Computed values

According to r2SCAN0, a neutral I vacancy in NbVI6 in P-31m (24-atom cell) (remark: doubtful) has a computed largest spacing between adjacent energy levels near the Fermi level of 1.583 eV and a computed energy separation between the highest filled and lowest empty states of 1.583 eV. At the HSE06 level, O at the F position (site 1 of 6) in MgScAg2F7 in Imm2 (1/28 substitution) shows a computed largest spacing between adjacent energy levels near the Fermi level of 2.061 eV, a computed energy separation between the highest filled and lowest empty states of 2.061 eV, a total magnetic moment per cell of 1 Bohr magnetons and a maximum atom-resolved spin moment of 0.579 Bohr magnetons. At the DD-RSH-CAM level, a neutral native Cs interstitial in CsGaH4 in Pnma (supercell size: 48 atoms) shows a computed largest spacing between adjacent energy levels near the Fermi level of 6.022 eV and a maximum atom-resolved spin moment of 0.024 Bohr magnetons. At the HSE06 level, a neutral As vacancy (site 4 of 4) in In5Ga3P3As5 in Pmm2 (supercell size: 32 atoms) (remark: doubtful: the moment doesn't fit the electron count, so bands are partly filled on this k-mesh) shows a computed largest spacing between adjacent energy levels near the Fermi level of 0.562 eV, a computed energy separation between the highest filled and lowest empty states of 0.000 eV, a total magnetic moment per cell of 0.500 Bohr magnetons and a maximum atom-resolved spin moment of 0.062 Bohr magnetons. At the HSE06 level, a neutral O vacancy (site 7 of 8) in Cd4Sn5GeO16 in P-1 (supercell size: 26 atoms) shows a computed largest spacing between adjacent energy levels near the Fermi level of 1.190 eV and a computed energy separation between the highest filled and lowest empty states of 0.863 eV. At the GW (G₀W₀@HSE06) level, Na at the Li position (site 2 of 2) in Cs2Li3GaO4 in Ibam (1/12 substitution) shows a computed largest spacing between adjacent energy levels near the Fermi level of 6.458 eV and a computed energy separation between the highest filled and lowest empty states of 6.458 eV. When SbI3 (R-3) is measured, the band gap is 2.1 eV (single crystal, 295 K, optical absorption). According to HSE06@PBE, rhombohedral antimony(III) iodide in R-3 has a computed largest spacing between adjacent energy levels near the Fermi level of 2.728 eV and a computed energy separation between the highest filled and lowest empty states of 2.728 eV. At the BEEF-vdW level, Cr2Si2O7 in C2/m (remark: not the ground state) shows a computed largest spacing between adjacent energy levels near the Fermi level of 1.300 eV and a computed energy separation between the highest filled and lowest empty states of 1.300 eV. According to HSE06, Te at the Se position (next to 2 Cd and 4 Mg) in Mg2Cd4S3Se3 in P2/m (1/6 substitution) has a computed largest spacing between adjacent energy levels near the Fermi level of 0.719 eV and a computed energy separation between the highest filled and lowest empty states of 0.719 eV. According to PBE0+SOC, In7NP6 in Cm has a computed largest spacing between adjacent energy levels near the Fermi level of 1.118 eV and a computed energy separation between the highest filled and lowest empty states of 1.118 eV. According to HSE06, vanadium at the Ge position (6-fold site) in monoclinic CaGe2O5 (1/8 substitution) has a computed largest spacing between adjacent energy levels near the Fermi level of 3.470 eV, a computed energy separation between the highest filled and lowest empty states of 3.470 eV, a total magnetic moment per cell of 1 Bohr magnetons and a maximum atom-resolved spin moment of 0.843 Bohr magnetons. As measured, Nb2O5 (phase not stated) has a band gap of 3.4 eV (n-type). At the TPSSh level, zeta-diniobium pentoxide shows a computed largest spacing between adjacent energy levels near the Fermi level of 3.635 eV and a computed energy separation between the highest filled and lowest empty states of 3.635 eV. According to r2SCAN0+SOC, ordered In0.625Ga0.375As in Pm has a computed largest spacing between adjacent energy levels near the Fermi level of 1.267 eV and a computed energy separation between the highest filled and lowest empty states of 1.267 eV. When Y2MnNiO6 (P21/c) is measured, the optical gap is 1.68 eV (assuming direct allowed transitions, at an unstated temperature, from a Tauc plot of absorption, on a polycrystal with some impurity phases). At the HSE06 level, a neutral Mn-on-Y antisite in Y2MnNiO6 in C2/m (40-atom cell) shows a computed largest spacing between adjacent energy levels near the Fermi level of 2.596 eV, a computed energy separation between the highest filled and lowest empty states of 2.596 eV, a total magnetic moment per cell of 24 Bohr magnetons and a maximum atom-resolved spin moment of 3.529 Bohr magnetons. As measured, undoped Bi4Ge3O12 (eulytite, I-43d) has a band gap of 4.1 eV (298 K, approximate value). At the HSE12s level, Na at the Bi position in BGO (bismuth orthogermanate) (1/8 substitution) shows a computed largest spacing between adjacent energy levels near the Fermi level of 2.506 eV and a computed energy separation between the highest filled and lowest empty states of 2.428 eV. According to PBEsol, As at the P position (site 5 of 6) in ordered Ga0.375Al0.625P in Amm2 (1/16 substitution) has a computed largest spacing between adjacent energy levels near the Fermi level of 1.357 eV and a computed energy separation between the highest filled and lowest empty states of 1.357 eV. At the DSH level, Te at the S position in Se2S in C2 (1/18 substitution) shows a computed largest spacing between adjacent energy levels near the Fermi level of 2.265 eV and a computed energy separation between the highest filled and lowest empty states of 2.265 eV. According to DD-RSH-CAM, Zr substituting for Lu (site 3 of 4) in Sr3Lu4O9 in R3 (1 in 8) has a computed largest spacing between adjacent energy levels near the Fermi level of 4.207 eV, a computed energy separation between the highest filled and lowest empty states of 1.845 eV, a total magnetic moment per cell of 1 Bohr magnetons and a maximum atom-resolved spin moment of 0.059 Bohr magnetons. At the RS-DDH level, a neutral Hf vacancy (site 1 of 2) in Hf2Sn2S7Se in P3m1 (36-atom cell) shows a computed largest spacing between adjacent energy levels near the Fermi level of 1.541 eV and a computed energy separation between the highest filled and lowest empty states of 1.541 eV. According to r2SCAN+D4, a neutral Li vacancy (site 1 of 2) in Li2TlAlSe4 in I-4 (32-atom cell) has a computed largest spacing between adjacent energy levels near the Fermi level of 1.668 eV and a computed energy separation between the highest filled and lowest empty states of 0.000 eV. Measurements on HgO (Pnma) find a band gap of 2.21 eV (300 K). According to evGW0@r2SCAN, cinnabar-type mercury monoxide has a computed largest spacing between adjacent energy levels near the Fermi level of 2.667 eV and a computed energy separation between the highest filled and lowest empty states of 2.667 eV. At the RS-DDH level, Zr2TiGeO8 in P2 shows a computed largest spacing between adjacent energy levels near the Fermi level of 5.228 eV and a computed energy separation between the highest filled and lowest empty states of 5.228 eV. According to DD-PBE0, a neutral native B interstitial in NaSr4B3N6 in Im-3m (supercell size: 28 atoms) (remark: doubtful) has a computed largest spacing between adjacent energy levels near the Fermi level of 2.229 eV. At the HSE06 level, Ca4In8O15N in P1 (remark: doubtful) shows a computed largest spacing between adjacent energy levels near the Fermi level of 1.940 eV.